## LiAlTe2 (I-42d)
HSE06 hybrid DFT results
theoretical bandgap energy: 3.1 eV

## Al2Sr3As4 (C2/c)
an optimally tuned hybrid with spin-orbit coupling results
theoretical bandgap energy: 2.0 eV

## γ-TaON
r2SCAN meta-GGA results
theoretical bandgap energy: 2.6 eV
observed: band gap 2.03 eV (powder, optical)

## ordered W0.875Mo0.125Se2 (P-6m2)
G0W0 with spin-orbit coupling results
theoretical bandgap energy: 1.3 eV

## GaGe2Sb (I-42d), start: HSE06
GW (G₀W₀@HSE06) results
theoretical bandgap energy: 0.4 eV

## InLa3Te6 (P-1)
r2SCAN+rVV10 results
theoretical bandgap energy: 0.8 eV

## BiGe4Te5 (Immm)
r2SCAN meta-GGA results
theoretical bandgap energy: 0.0 eV

## Ta3NdO9 (P21/m)
HSE06 hybrid DFT results
remark: 4f levels left out
theoretical bandgap energy: 4.9 eV

## Sc2O3 (R-3c)
PBE0 results
theoretical bandgap energy: 6.8 eV
observed: Sc2O3 (bixbyite, Ia-3): band gap 6.3 eV

## Ga2Te5 (I4/m)
DD-RSH-CAM with spin-orbit coupling results
theoretical bandgap energy: 1.5 eV
observed: Ga2Te5 (I4/m): smallest direct gap 1.36 eV (film, optical absorption corrected for scattering)

## Cu2MgSiSeS3 (Pmn21)
r2SCAN meta-GGA results
theoretical bandgap energy: 1.9 eV

## wurtz-stannite HgAg2GeS4
HSE06 hybrid DFT results
theoretical bandgap energy: 1.3 eV

## SrZr4(AsO4)6 (R-3)
HSE06 hybrid DFT results
theoretical bandgap energy: 6.4 eV

## GaLi3Cs2O4 (Ibam)
HSE06 hybrid DFT results
theoretical bandgap energy: 5.5 eV

## AuSi (Cmcm)
r2SCAN meta-GGA results
theoretical bandgap energy: 0.0 eV

## MgFeCo (Imma)
r2SCAN meta-GGA results
theoretical bandgap energy: 0.0 eV

## Cs6GaSb3 (P21/m)
HSE06 hybrid DFT results
theoretical bandgap energy: 1.1 eV

## ZrTeSe (P3m1)
HSE06+D3 results
theoretical bandgap energy: 0.0 eV

## TmSmO3 (Pnma)
HSE06 hybrid DFT results
remark: 4f levels left out
theoretical bandgap energy: 6.4 eV

## MgBa2O3 (C2/c)
HSE06 hybrid DFT results
theoretical bandgap energy: 5.1 eV

## SrSbSe2F (P4/nmm)
optB86b-vdW results
theoretical bandgap energy: 0.0 eV

## BiGdTe3 (R3m)
HSE06 hybrid DFT results
theoretical bandgap energy: 1.5 eV

## V2Co2O7 (P21/c)
HSE06 hybrid DFT results
theoretical bandgap energy: 3.3 eV

## In3YS6 (P21/m)
HSE06 hybrid DFT results
theoretical bandgap energy: 2.1 eV

## TiHfN (I41md)
r2SCAN meta-GGA results
theoretical bandgap energy: 0.0 eV

## tetragonal zircon VBiO4
DD-r2SCANH with spin-orbit coupling results
theoretical bandgap energy: 3.9 eV

## SiAs4Se8 (C222)
r2SCAN+rVV10 results
theoretical bandgap energy: 1.7 eV

## ordered Mg0.5Zn0.5Se (P-4m2)
G0W0 with spin-orbit coupling results
theoretical bandgap energy: 3.4 eV

## SnSiSe3 (C2/m)
HSE06 hybrid DFT results
theoretical bandgap energy: 1.4 eV

## HgGeTe (P3m1)
r2SCAN+rVV10 results
theoretical bandgap energy: 0.0 eV

## InZn3CuS5 (P1)
DD-r2SCANH with spin-orbit coupling results
theoretical bandgap energy: 2.5 eV

## ordered Mg0.75Hg0.25Se (P-43m)
DD-r2SCANH with spin-orbit coupling results
theoretical bandgap energy: 2.8 eV